First-principles data

B1WC run on Al₃PAs₂ [No. 156], fixed Al₃PSb₂ cell finished: calculated bandgap = 1.9 eV
HISS run on RbBrCl2 [R-3m] finished: calculated bandgap = 4.4 eV
r²SCAN run on MnVCo6Si4 [C2/m], on the lattice of MnVCo6Ga4 finished: calculated bandgap = 0.0 eV
SOGGA run on CuAg [P6/mmm], on the lattice of CuIn finished: calculated bandgap = 0.0 eV
B3PW91 run on Ta₂O₅ [No. 65], +1% isotropic strain within the (001) plane finished: calculated bandgap = 3.8 eV; vs experimental value: unstrained Ta2O5 (phase not stated): band gap = 4.0 eV (approximate)
r2SCAN+D3(BJ) run on KLiCdO₂ [No. 156] finished: calculated bandgap = 1.7 eV
PBEsol run on KTaO₃ [No. 38] finished: calculated bandgap = 2.1 eV; vs experimental value: KTaO3 (Pm-3m): band gap = 3.6 eV (powder, diffuse reflectance absorption spectroscopy)
HISS run on WTaRuNi [Pmmm] finished: calculated bandgap = 0.0 eV
HSE06 run on KLuTe₂ [No. 166] finished: calculated bandgap = 1.9 eV
LDA run on In₂O₃ [No. 160] finished: calculated bandgap = 0.5 eV; vs experimental value: In2O3 (Ia-3): optical gap = 3.7 eV (roughly, the onset of strong absorption, above a weak onset, at an unstated temperature)
HSE06 run on RbMoF₆ [No. 148] finished: calculated bandgap = 2.2 eV
PBEsol run on Y₂SeSTe [No. 44] finished: calculated bandgap = 1.4 eV
HSE06 run on Rb3BAs2 [C2/c], +5.4% shear strain between [001] and [010] finished: calculated bandgap = 2.0 eV
HSE06 run on AgAt [No. 216] finished: calculated bandgap = 1.5 eV
HSEsol run on Ta2Fe3Mn [R-3m] finished: calculated bandgap = 0.0 eV
N12-SX run on CsKLiP [No. 160] finished: calculated bandgap = 0.2 eV